Calculated properties

* monoclinic PtSnZrSe6 (#8): rVV10 (remark: without LO-TO splitting) highest zone-center phonon 251 cm⁻¹
* InGe2Sb (I-42d): SevenNet-l3i5 (machine-learned potential) (remark: without LO-TO splitting) highest zone-center phonon 211 cm⁻¹
* monoclinic SO3 (#14), +2.25% (001) biaxial strain: r2SCAN+D3(BJ) (remark: without LO-TO splitting) highest zone-center phonon 1525 cm⁻¹
* MgTl2Se4 (R-3m), on the lattice of MgIn2Se4: PET-OMAD-S+D3(BJ) (machine-learned potential) (remark: without LO-TO splitting) highest zone-center phonon 272 cm⁻¹
* γ-CuTi-type AgTi: EAM (force field) (remark: without LO-TO splitting) highest zone-center phonon 258 cm⁻¹
* Cd8S6SeTe (R3m), +2% uniaxial strain along [0001]: Stillinger-Weber (force field) (remark: without LO-TO splitting) highest zone-center phonon 371 cm⁻¹
* rhombohedral BiGaCd2O6 (#146), cell parameters taken from Cd2AlBiO6: PBE0+SOC (remark: without LO-TO splitting) highest zone-center phonon 717 cm⁻¹
* Mg3N2 (P63/mmc), -2.25% biaxial strain in the (0001) plane: DFT-LDA (remark: without LO-TO splitting) highest zone-center phonon 727 cm⁻¹
* β-PbO2, +1.5% strain applied along the [100] axis: SOGGA (remark: doubtful: the cells may differ in a second way, such as a distortion that only some of them made, so their differences needn't come from the stated change; without LO-TO splitting) highest zone-center phonon 614 cm⁻¹; vs experiment: unstrained PbO2 (P42/mnm): highest zone-centre phonon 653 cm⁻¹ (Raman)
* hexagonal PdSrTe (#187): PET-MAD-S 1.6 (machine-learned potential) (remark: without LO-TO splitting) highest zone-center phonon 178 cm⁻¹
* trigonal ZnBaO2 (#152), uniaxially strained by -3% along [1-100], zero transverse strain: r2SCAN meta-GGA (remark: without LO-TO splitting) highest zone-center phonon 661 cm⁻¹
* rhombohedral Al6Si5 (#167): MACE-MPA-0 (machine-learned potential) (remark: without LO-TO splitting) highest zone-center phonon 370 cm⁻¹
* triclinic Cu2SrSiSSe3 (#1): DFT (PBEsol) (remark: without LO-TO splitting) highest zone-center phonon 462 cm⁻¹
* tetragonal Al3P2Sb (#119), -1% strain applied along the [001] axis: r2SCAN meta-GGA (remark: without LO-TO splitting) highest zone-center phonon 421 cm⁻¹
* ScNbAl4 (F-43m): DFT (PBEsol) (remark: without LO-TO splitting) highest zone-center phonon 525 cm⁻¹
* TaAu5 (C2/m), at 3 GPa: r2SCAN meta-GGA (remark: without LO-TO splitting) highest zone-center phonon 164 cm⁻¹